Computed values

1. PuCoH8 (Fm-3m): DFT (r2SCAN) mass per unit volume 7.92 g/cm^3, E_coh 2.72 eV/atom, Fermi-level density of states 0.442 per eV per atom
2. Zr₆GeSb₂ (#189): DFT (PBE) mean atomic volume 22.0 Å³ per atom
3. Ni₂K₃Cl₂F₅ (#139): r2SCAN+U largest atomic magnetic moment 1.72 μB, spontaneous magnetization 0.00 T, energy of the lowest non-ferromagnetic order relative to the ferromagnetic state -53 meV per magnetic atom
4. LaNi4Mn3O12 (Im-3): DFT (r2SCAN) mass per unit volume 6.27 g/cm^3, energy relative to the most stable decomposition products 122 meV/atom, E_coh 5.13 eV/atom, Fermi-level density of states 0.11 per eV per atom
5. Cr₂CsF₆ (#74): r2SCAN+U fit to orders magnon bandwidth from energy mapping 24 meV, θCW (fit to energies of magnetic configurations) 75 K, spin-wave stiffness D from energy mapping 23 meV Å²
6. FeTl₃Cl₅ (#140): r2SCAN+U ΔHf -1.19 eV/atom
7. Fe₂ThP₂ (#139): r2SCAN+rVV10 magnetization M 0.00 μ_B/atom
8. Ti2Cl (P-3m1): rev-vdW-DF2 mean atomic volume 18.5 Å³ per atom
9. NiSn (P63/mmc): DFT (r2SCAN) ΔHf -0.21 eV/atom [measured: NiSn (phase not stated): formation enthalpy -62.7 kJ/mol, or -0.325 eV/atom (298 K)]
10. Au₂Cu₃O₆ (#5): DFT (r2SCAN) maximum altermagnetic spin splitting 0.27 eV, average altermagnetic (AM) splitting of opposite-spin bands 0.055 eV, energy gain of the most stable altermagnetic configuration over the lowest non-altermagnetic one 9.5 meV per magnetic atom
11. lithium nickel oxide (LiNiO₂) (#88): r2SCAN+U largest atomic magnetic moment 0.99 μB, spontaneous magnetization 0.00 T, energy of the lowest non-ferromagnetic order relative to the ferromagnetic state -3 meV per magnetic atom
12. TiSiSe3 (P-1): r2SCAN+rVV10 mass per unit volume 4.59 g/cm^3, energy relative to the most stable decomposition products 32 meV/atom, E_coh 4.47 eV/atom
13. MnHfB₄ (#55), double counting: fixed, kelvin: 600: PBEsol+DMFT at 600 K with a fixed double counting, paramagnetic energy gap from paramagnetic DMFT 0.0 eV, m*/m_band (DMFT) 1.42, γ_DMFT per f.u. 6.8 mJ/(mol K²), largest screened local moment along one axis from paramagnetic DMFT 0.49 μB, largest instantaneous local magnetic moment along one axis from DMFT 1.93 μB
14. SnRu₄Si₃ (#146), no spin: DFT (r2SCAN) ΔHf -0.42 eV/atom
15. WHfI₇ (#8): r2SCAN+rVV10 mass per unit volume 6.18 g/cm^3, energy relative to the most stable decomposition products 39 meV/atom, E_coh 3.41 eV/atom
16. ReTe2 (P-1): r2SCAN+rVV10 ΔHf -0.11 eV/atom
17. TaCs₂SbO₆ (#12): DFT (r2SCAN) magnetization M 0.00 μ_B/atom
18. BaIn2 (Imma): DFT (r2SCAN) ΔHf -0.66 eV/atom
19. MnFeP (Pm): DFT (r2SCAN) largest atomic magnetic moment 2.70 μB, spontaneous magnetization 0.00 T, modulus of the electron spin polarization P(EF) 0.0 %, energy of the lowest non-ferromagnetic order relative to the ferromagnetic state -12 meV per magnetic atom [measured: MnFeP (Pnma): ordered moment 2.6 μB (for Mn)]
20. Co₄O₁₁P₂ (#2): r2SCAN+U ΔHf -1.70 eV/atom
21. VBa₂O₄ (#139): a learned potential, on a structure that the potential relaxed and DFT didn't volume after relaxation with a machine-learning interatomic potential instead of DFT 14.86 Å³ per atom, energy of formation ΔEf from a machine-learned interatomic potential at the geometry optimized with that potential rather than DFT -2.980 eV/atom, MLP-predicted formation energy with respect to competing phases for a structure relaxed by the MLP only, without DFT 11 meV/atom
22. Co₃NTe (#227): DFT (PBEsol) magnetization M 0.00 μ_B/atom
23. TcTiS₂Br₂ (#2): hybrid DFT (HSE06) calculated Eg (direct) 1.49 eV
24. K3CoO3Br (P63/m): r2SCAN+U+rVV10 (remark: the magnetic order is undecided) largest atomic magnetic moment 0.98 μB, spontaneous magnetization 0.07 T, energy of the lowest non-ferromagnetic order relative to the ferromagnetic state 0.0 meV per magnetic atom